First-principles data

Q: What does CAM-B3LYP give for GeSi2 in Pmna (remark: doubtful: the k-points may have missed a band edge, or a crossing of bands)?
A: The theoretical maximum bandgap in the neighbourhood of the Fermi energy is 3.732 eV and the theoretical E_LUMO − E_HOMO is 3.732 eV.

Task: estimate the HSE06 hybrid DFT result for a neutral F-site vacancy (site 3 of 4) in BaBr2F8 in I-4 (44-atom cell) (remark: doubtful).
Answer: theoretical maximum bandgap in the neighbourhood of the Fermi energy 2.760 eV

Q: What does HSE06 hybrid DFT give for Se substituting for P (site 3 of 6) in Ga3AlP3As in Pmm2 (1 in 12)?
A: The theoretical maximum bandgap in the neighbourhood of the Fermi energy is 1.486 eV and the theoretical E_LUMO − E_HOMO is 0.000 eV.

Task: estimate the RS-DDH result for substitutional Ir on the Rh site in Sr3ScRhO6 in R-3c (1 in 4).
Answer: theoretical maximum bandgap in the neighbourhood of the Fermi energy 4.430 eV and theoretical E_LUMO − E_HOMO 4.430 eV

Q: What does mTASK give for Ga8P7As in R3?
A: The theoretical maximum bandgap in the neighbourhood of the Fermi energy is 0.845 eV and the theoretical E_LUMO − E_HOMO is 0.845 eV.

Task: estimate the DD-r²SCANH result for Sc2GaAl3N6 in P4mm.
Answer: theoretical maximum bandgap in the neighbourhood of the Fermi energy 2.102 eV and theoretical E_LUMO − E_HOMO 2.102 eV

Task: estimate the CAM-B3LYP result for MgGeO3 ilmenite.
Answer: theoretical maximum bandgap in the neighbourhood of the Fermi energy 9.124 eV and theoretical E_LUMO − E_HOMO 9.124 eV
As measured, MgGeO3 (Pbca) has an optical gap of 5.68 eV (polycrystal, 295 K, diffuse reflectance).

Task: estimate the HSE06 hybrid DFT result for FrPbCO3F in P-6m2.
Answer: theoretical maximum bandgap in the neighbourhood of the Fermi energy 4.607 eV and theoretical E_LUMO − E_HOMO 4.607 eV

Q: What does r2SCAN meta-GGA give for substitutional Zn on the B site (site 2 of 2) in GaBP2 in P3m1 (1 in 8)?
A: The theoretical maximum bandgap in the neighbourhood of the Fermi energy is 0.543 eV and the theoretical E_LUMO − E_HOMO is 0.000 eV.

Task: estimate the CAM-B3LYP result for Cd6SSe4Te in Cm.
Answer: theoretical maximum bandgap in the neighbourhood of the Fermi energy 3.929 eV and theoretical E_LUMO − E_HOMO 3.929 eV

Q: What does BLYP+D3(BJ) give for Se substituting for S in AgCuS in Cmcm (1 in 8)?
A: The theoretical maximum bandgap in the neighbourhood of the Fermi energy is 0.376 eV and the theoretical E_LUMO − E_HOMO is 0.376 eV.
Experiment gives undoped AgCuS (room-temperature orthorhombic (beta), Cmc21) a band gap of 0.9 eV (optical diffuse reflectance).

Q: What does B1WC give for Al substituting for In (site 2 of 2) in In4Ga2P3Sb3 in P1 (1 in 8)?
A: The theoretical maximum bandgap in the neighbourhood of the Fermi energy is 0.933 eV and the theoretical E_LUMO − E_HOMO is 0.933 eV.

Task: estimate the HSE06 hybrid DFT result for Cu substituting for Ge (site 2 of 2) in Ge3N4 in P31c (1 in 12) (remark: doubtful: the moment doesn't fit the electron count, so bands are partly filled on this k-mesh).
Answer: theoretical maximum bandgap in the neighbourhood of the Fermi energy 2.033 eV, theoretical E_LUMO − E_HOMO 0.000 eV, total spin magnetic moment of the cell 2 Bohr magnetons and maximum spin magnetic moment on a single atom 0.694 Bohr magnetons

Task: estimate the HSE03 result for substitutional Ge on the As site in Zn2Si2P3As in C2 (1 in 4).
Answer: theoretical maximum bandgap in the neighbourhood of the Fermi energy 0.857 eV, theoretical E_LUMO − E_HOMO 0.270 eV, total spin magnetic moment of the cell 0.998 Bohr magnetons and maximum spin magnetic moment on a single atom 0.263 Bohr magnetons

Task: estimate the HSE06 hybrid DFT result for a neutral Cl interstitial in K3YCl6 in R-3 (30-atom cell).
Answer: theoretical maximum bandgap in the neighbourhood of the Fermi energy 4.335 eV, theoretical E_LUMO − E_HOMO 1.980 eV, total spin magnetic moment of the cell 1 Bohr magnetons and maximum spin magnetic moment on a single atom 0.442 Bohr magnetons

Task: estimate the GAM result for a neutral interstitial O atom in Ca3SnSe4 in Cmmm (32-atom cell).
Answer: theoretical maximum bandgap in the neighbourhood of the Fermi energy 1.337 eV and theoretical E_LUMO − E_HOMO 1.337 eV

Q: What does PBEsol+D3(BJ) give for Cd6S5Se in P1?
A: The theoretical maximum bandgap in the neighbourhood of the Fermi energy is 0.864 eV and the theoretical E_LUMO − E_HOMO is 0.864 eV.

Q: What does HISS give for a neutral Cl-site vacancy (2-fold site) in OsCl4 in Cmmm (30-atom cell)?
A: The theoretical maximum bandgap in the neighbourhood of the Fermi energy is 1.832 eV, the theoretical E_LUMO − E_HOMO is 1.832 eV, the total spin magnetic moment of the cell is 1 Bohr magnetons and the maximum spin magnetic moment on a single atom is 1.927 Bohr magnetons.

Task: estimate the HSE06 hybrid DFT result for Pd substituting for In in chalcopyrite AgInS2 in I-42d (1 in 10).
Answer: theoretical maximum bandgap in the neighbourhood of the Fermi energy 0.790 eV and theoretical E_LUMO − E_HOMO 0.000 eV
When undoped AgInS2 (chalcopyrite, I-42d) is measured, the band gap is 1.9 eV.

Task: estimate the AM05 result for substitutional Ag on the Ca site in ilmenite-type CaSnO3 (1 in 8).
Answer: theoretical maximum bandgap in the neighbourhood of the Fermi energy 2.125 eV and theoretical E_LUMO − E_HOMO 0.000 eV
Measurements on undoped CaSnO3 (R-3) find a band gap of 4.4 eV (powder, optical absorption).

Task: estimate the r2SCAN meta-GGA result for substitutional Bi on the Ag site in chalcopyrite AgGaS2 (12.5% Bi).
Answer: theoretical maximum bandgap in the neighbourhood of the Fermi energy 1.195 eV and theoretical E_LUMO − E_HOMO 0.102 eV
As measured, undoped AgGaS2 (I-42d) has a band gap of 2.76 eV (298 K).

Q: What does DD-r²SCANH give for a neutral Mn-on-Ag antisite in AgMnBr3 in C2/m (30-atom cell)?
A: The theoretical maximum bandgap in the neighbourhood of the Fermi energy is 2.935 eV, the theoretical E_LUMO − E_HOMO is 0.948 eV, the total spin magnetic moment of the cell is 34 Bohr magnetons and the maximum spin magnetic moment on a single atom is 4.582 Bohr magnetons.

Q: What does HSE06 hybrid DFT give for a neutral H interstitial in MgBiO3 in R-3 (70-atom cell)?
A: The theoretical maximum bandgap in the neighbourhood of the Fermi energy is 0.991 eV and the theoretical E_LUMO − E_HOMO is 0.000 eV.

Task: estimate the PBEsol0 result for Ga4NP2As in Pm (remark: doubtful).
Answer: theoretical maximum bandgap in the neighbourhood of the Fermi energy 0.203 eV and theoretical E_LUMO − E_HOMO 0.203 eV